At the PET-OMAD-S (machine-learned potential) level, CsKS in R-3m shows a wavenumber of the lowest-lying optical phonon at the Brillouin zone centre (negative if imaginary) of 46.43 cm⁻¹, an average lattice thermal conductivity at 300 K of 0.908 W/m-K, a phonon thermal conductivity κph in the plane normal to c at 300 K of 0.957 W/m-K, a κL,c(300 K) of 0.811 W/m-K and a lattice thermal conductivity (κxx + κyy + κzz)/3 at 300 K with one isotope per element of 0.909 W/m-K.
At the PBEsol level, Ga5P3Sb2 in R3m, #160 (+1.6% uniaxial deformation along [11-20], cell otherwise fixed) (remark: without LO-TO splitting) shows a highest Γ-point phonon frequency of 350 cm⁻¹.
At the r2SCAN+D4 level, LaAuS2 in C2/m (remark: doubtful) shows a harmonic mean of the directional hole effective masses of 1.035 m₀.
According to r2SCAN, Cs2BiOF5 in I4mm, #107 (remark: without LO-TO splitting) has a highest Γ-point phonon frequency of 685 cm⁻¹.
According to r2SCAN, CaAg3Zn2 in Cmmm, #65 has a DOS near EF (about ±0.2 eV) of 0.419 states/eV per atom, an orientationally averaged unscreened plasma frequency of 7.070 eV and a direction-averaged resistivity scaling figure of merit (ρ0λ) of 9.812 10⁻¹⁶ Ω m².
At the LDA level, ZnHgS2 in P3m1, #156 shows a c33 of 140.5 GPa, a c44 of 19.95 GPa, a ν_VRH of 0.356, a longitudinal wave speed cL in a polycrystal of 4.025 km/s, a transverse elastic wave velocity in the polycrystal of 1.903 km/s and an elastic-constant Debye temperature TD of 229.1 K.
According to PBEsol, CaAl2O4 in Cmcm has an electron effective mass m* of 0.38 m₀.
According to HSE06, Pt4AgTiCu4 in Pmmm has a calculated Eg of 0.0 eV.
According to rVV10, HfZrTiSe6 in P312, #149 has an E_f of -1.2 eV/atom.
At the rVV10 level, PbCl4 in I-42m, #121 (at a pressure of 3 GPa) shows an atomic volume of 26 Å³ per atom. In experiments on PbCl4 (C2/c) at ambient pressure, the volume is 30.40 Å³/atom (150 K, diffraction).
At the PET-OMAD-S (machine-learned potential) level, PtSi3C3Sn in Pm, #6 shows a G_VRH of 46.44 GPa, an aggregate Young's modulus Y (VRH) of 126.8 GPa, a ν_VRH of 0.366, a longitudinal wave speed cL in a polycrystal of 5.741 km/s, a transverse elastic wave velocity in the polycrystal of 2.641 km/s and an elastic-constant Debye temperature TD of 371.8 K.
At the PET-MAD-S 1.6 (machine-learned potential) level, Hf4PtPd in P4/mmm shows a G_VRH of 46.03 GPa, an aggregate Young's modulus Y (VRH) of 123.3 GPa, a c11 of 181.0 GPa, a c12 of 112.2 GPa, a c13 of 110.7 GPa and a c33 of 137.1 GPa.